{"compound": "URh2Si2", "space_group": "I4/mmm", "system": "+3.6% equibiaxial strain in (110)", "method": "PBEsol+SOC", "net magnetic moment μ [μB/atom]": 0.0}
{"compound": "C10H22MnN4O16P4", "space_group": "P-1", "method": "rVV10", "net magnetic moment μ [μB/atom]": 0.1}
{"compound": "Sr6FeCoC8", "space_group": "P-1", "method": "BEEF-vdW", "net magnetic moment μ [μB/atom]": 0.0}
{"compound": "MnFeCo3PtNi2", "space_group": "P2/m", "system": "+2.4% equibiaxial strain in (001)", "method": "HSE06", "net magnetic moment μ [μB/atom]": 1.9}
{"compound": "MnGaAl3", "space_group": "Imma", "system": "-0.75% equibiaxial strain in (001)", "method": "PBEsol", "net magnetic moment μ [μB/atom]": 0.1}
{"compound": "Lu5TiZn6", "space_group": "Immm", "method": "r2SCAN+D3(BJ)-ATM", "net magnetic moment μ [μB/atom]": 0.1}
{"compound": "Bi3RuMn2O9", "space_group": "C2/m", "method": "HSE06", "net magnetic moment μ [μB/atom]": 0.6}
{"compound": "ReCl6 (rhenium hexachloride)", "space_group": "P-31m", "system": "+1% equibiaxial strain in (0001)", "method": "rev-vdW-DF2", "net magnetic moment μ [μB/atom]": 0.1}
{"compound": "ZrTiMoO6", "space_group": "Cm", "method": "rMS-RPBEl", "net magnetic moment μ [μB/atom]": 0.2}
{"compound": "MnCo2Sn", "space_group": "Fm-3m", "method": "HSE06", "net magnetic moment μ [μB/atom]": 1.5, "experimental value": "saturation moment per atom = 1.27 μB (saturation magnetisation)"}
{"compound": "VAu3", "space_group": "Pm-3m", "system": "UUDD spin arrangement", "method": "r²SCAN", "net magnetic moment μ [μB/atom]": 0.0}
{"compound": "Fe6PdPt3Ni4", "space_group": "P1", "method": "r²SCAN", "net magnetic moment μ [μB/atom]": 1.6}